formula	symmetry	experiment	method	atomic volume [Å³ per atom]
MoSeTe	No. 186	-	DFT-LDA	21.4
YSc2In2N5	No. 44	-	GGA-PBE	12.8
SnO2	No. 152	SnO2 (P42/mnm): volume = 11.91 Å³/atom (diffraction)	GGA-PBE	18.3
rhombohedral SbI3	No. 148	volume = 42.20 Å³/atom (diffraction)	r2SCAN+D3(BJ)	41.6
Na2Li2ScNbN4	No. 6	-	PET-OMat-S (machine-learned potential)	12.2
Ga3PAs2	No. 156	-	GGA-PBEsol	21.8
NaBi4O6I	No. 191	-	r²SCAN	25.5
Zr4Se5S3	P1	-	r2SCAN+D3(BJ)	22.0
ordered WSe1.5S0.5	No. 8	-	PBE+D3(BJ)	19.3
CaPb	P4/mmm	-	PET-OMAD-S (machine-learned potential)	28.6
Si2GeN4	P21/m	-	PET-MAD-S 1.6 (machine-learned potential)	11.0
ordered InP0.5As0.25Sb0.25	No. 25	-	GGA-PBE	29.6